Computed values

r2SCAN gives Nd2TiN2S2 in I4/mmm, #139 an average volume per atom of 17 Å³/atom.
r2SCAN predicts that intermetallic KNaHg2Bi2 in P-4m2, #115 has a ΔEf of -0.3 eV per atom.
PBEsol, for the best-conducting or the mean polarisation predicts that CaTe3 (calcium telluride) in P4/mmm, #123 (wavelength: 633, thickness: 10) has a lowest plasmon energy ħω_p (highest-conductivity or averaged polarization) of 15.60 eV.
r2SCAN+rVV10 gives CaPb2Cl6 (calcium lead chloride) in P-62m, #189 an average volume per atom of 24 Å³/atom.
When HgBr2 (Cmc21) is measured, the formation enthalpy is -169 kJ/mol (at 298 K). r2SCAN+D4 gives HgBr2 (mercury bromide) in R-3m, #166 a ΔEf of -0.5 eV per atom.
HSE06 gives Rb2RhH5 (rubidium rhodium hydride) in P4/mmm, #123 a calculated bandgap of 2.1 eV.
r2SCAN+rVV10 predicts that Ba2Zn3Bi4 in P4mm has an average volume per atom of 30 Å³/atom.
rev-vdW-DF2 predicts that K3H2 (potassium hydride) in P-3m1, #164 has a theoretical density of 1.31 g/cc, an energy above the lowest-energy combination of other phases of 51 meV/atom and a DOS at EF of 0.17 per eV per atom.
r2SCAN gives YZrTaO6 in Cc a ΔEf of -3.6 eV per atom.
HSE06 predicts that Sc2Cr4InGa in R-3m has a calculated lowest direct bandgap of 1.81 eV.
r2SCAN predicts that La4Si3 in I-43d (wavelength: 1064, thickness: 10) (remark: only rough, in a semimetal) has a principal plasma energy ratio ħω_p,mid/ħω_p,max of 1.
r2SCAN gives TiRh6SiB3 in P-6m2 an average volume per atom of 12 Å³/atom.